Computed values

## D022 NbAl3 (I4/mmm, tetragonal), at 5 GPa
DFT (PBE) results
volume: 15.4 Å³/atom

## NaNGeO (R3m, rhombohedral)
revPBE results
volume: 20.3 Å³/atom

## CdHgS2 (R3m, rhombohedral)
DFT (PBEsol) results
volume: 25.1 Å³/atom

## HfSiC2 (P-4m2, tetragonal), biaxially strained by +2% in the (001) plane
DFT (PBEsol) results
volume: 13.2 Å³/atom

## 2H-SiC (P63mc), at 5 GPa
GFN1-xTB (tight binding) results
volume: 11.1 Å³/atom
lab value: SiC (P63mc) at ambient pressure: volume = 10.34 Å³/atom (diffraction)

## rock salt ScN, +2% uniaxial deformation along [001]
r2SCAN meta-GGA results
volume: 11.5 Å³/atom
lab value: unstrained ScN (Fm-3m): volume = 10.94 Å³/atom (diffraction)

## SrAlGeH (P3m1, trigonal), biaxially strained by +2% in the (0001) plane
DFT (PBE) results
volume: 20.3 Å³/atom

## InN, +1.2% uniaxial deformation along [11-20]
PET-MAD-S 1.6 (machine-learned potential) results
volume: 15.6 Å³/atom
lab value: unstrained InN (P63mc): volume = 15.39 Å³/atom (diffraction)

## ZrPdSn (F-43m)
DFT-LDA results
volume: 20.4 Å³/atom
lab value: volume = 21.05 Å³/atom (diffraction)

## zircon-type ZrSiO4
DFT (PBE) results
volume: 11.2 Å³/atom
lab value: volume = 10.94 Å³/atom (diffraction)

## AlB2-type ScB2 (P6/mmm, hexagonal)
PW91 results
volume: 10.0 Å³/atom
lab value: volume = 10.08 Å³/atom (diffraction)

## Heusler ScNi2Sn (Fm-3m, cubic)
DFT-LDA results
volume: 14.2 Å³/atom
lab value: volume = 15.10 Å³/atom (diffraction)

## NbTaMo2 (Cmmm, orthorhombic)
PET-OMat-S (machine-learned potential) results
volume: 16.9 Å³/atom

## CsCl-type RhAl
DFT-LDA results
volume: 12.9 Å³/atom

## MgCu2-type ZrW2, biaxially strained by +1% in the (110) plane
DFT (PBEsol) results
volume: 18.3 Å³/atom
lab value: unstrained ZrW2 (Fd-3m): volume = 18.36 Å³/atom (diffraction)

## Pb2SnS2Se (I4/mmm, tetragonal), biaxially strained by +1.5% in the (001) plane
DFT (PBEsol) results
volume: 26.5 Å³/atom